Formula & Symmetry & System & Functional & Remark & Result & lab value \\
\hline
Al₃P₂As & P3m1 & - & GFN1-xTB (tight binding) & - & volume 21.5 Å³/atom & - \\
hexagonal CdTe & - & - & GGA-PBEsol & - & volume 34.2 Å³/atom & CdTe (F-43m): volume = 34.01 Å³/atom (diffraction) \\
TcN & Pm-3m & - & AM05 & - & density of states within about 0.2 eV of the Fermi level 0.656 states/eV per atom & - \\
SnGe₄Si & P3m1 & -2.25% biaxial strain in the (11-20) plane & GGA-PBE & - & energy relative to the unstrained cell 10.28 meV/atom; mean in-plane stress, positive in tension -3.002 GPa & - \\
ordered In₀.₅Ga₀.₅N & P3m1 & - & GGA-PBEsol & - & elastic constant C33 309.5 GPa; elastic constant C44 59.83 GPa & - \\
CdZnSeTe & R3m & - & DFT-LDA & - & energy of formation -0.42 eV/atom & - \\
Hf₃NbN₄ & R3̄m & -1% biaxial strain in the (0001) plane & WC & doubtful & density of states within about 0.2 eV of the Fermi level 0.346 states/eV per atom & - \\
ordered Sn₀.₅Ge₀.₅ & I4̄m2 & - & GGA-PBEsol & - & lattice constant a 5.426 Å; lattice constant c 3.058 Å; density 7.058 g/cm³; mean distance to the nearest neighbour 2.819 Å; shortest distance from Sn to another atom 2.819 Å & - \\